Computed values

- LaPt4Ag [F-43m]: PET-MAD-S 1.6 (machine-learned potential) (remark: without LO-TO splitting) top zone-centre optical mode 218 cm-1
- SnGe5N8 [F-43m]: BEEF-vdW lowest Γ-point phonon frequency excluding acoustic modes (imaginary reported as negative) 136.2 cm-1
- monoclinic MgVO2 [C2/m, monoclinic], ε_[100] = -1%, uniaxial: LC-ωPBE magnetic moment 0.00 Bohr magnetons per atom
- MgScCu2 [P4/mmm]: DFT-PBEsol atomic volume 16.0 A^3/atom
- tetragonal ordered Sn0.5Ge0.5O2 [I-4m2, tetragonal]: PBEsol+D3(BJ) formation enthalpy -1.70 eV/atom
- Ru [Im-3m]: EAM (force field) structural energy difference ΔE relative to the hcp phase 216.3 meV atom⁻¹
- tetragonal Ti3Co2Cu [P4/mmm, tetragonal], (001) plane strained biaxially by -1.5%: DFT (LDA) density of states within about 0.2 eV of the Fermi energy 1.318 states/eV per atom, maximum local spin moment 0.000 μB
- wurtz-stannite Ag2CdSiS4, (010) plane strained biaxially by -2.4%: DD-PBE0 computed VBM–CBM gap 2.33 eV; vs experimental value: unstrained Ag2CdSiS4 (Pmn21): band gap = 2.56 eV (powder, diffuse reflectance)
- tetragonal Ag2Zn [I4/mmm, tetragonal], ε_biax = +2.4% in the (100) plane, all other strains zero: MACE-MPA-0 (machine-learned potential) lowest Γ-point phonon frequency excluding acoustic modes (imaginary reported as negative) 73.40 cm-1
- tetragonal AgInSnO4 [I-4, tetragonal]: SevenNet-0 (machine-learned potential) atomic volume 18.8 A^3/atom
- LuSc2S4 [C2/m]: SevenNet-l3i5 (machine-learned potential) isotropic shear modulus μ (Hill approximation) 33.49 GPa, aggregate Young's modulus Y (VRH) 84.26 GPa, highest zone-center phonon frequency of the computed cell 333.9 cm-1, enthalpy of mixing ΔH_mix from the C2/m end members Sc3S4 and Lu3S4 -0.430 meV atom⁻¹, Voigt-Reuss-Hill Poisson ratio ν_VRH 0.258, v_L (polycrystal) 4.846 km/s
- tetragonal GaAl2P2Sb [I-4m2, tetragonal], under uniaxial strain of -3.6% in the [001] direction, other dimensions fixed: rSCAN computed VBM–CBM gap 1.12 eV
- γ'-MoC [P63/mmc, hexagonal], external pressure of 4 GPa: SCAN+rVV10 computed VBM–CBM gap 0.00 eV; vs experimental value: MoC (phase not stated) at ambient pressure: band gap = 0 eV (a metal, no gap)
- orthorhombic NbTiSi [Fmmm, orthorhombic]: SOGGA formation enthalpy -0.76 eV/atom
- InGaNSb [Pm]: rev-vdW-DF2 (remark: doubtful: it includes the strain energy of another functional's geometry) formation enthalpy 0.06 eV/atom
- B3GaP4 [P3m1]: GFN1-xTB (tight binding) atomic volume 14.5 A^3/atom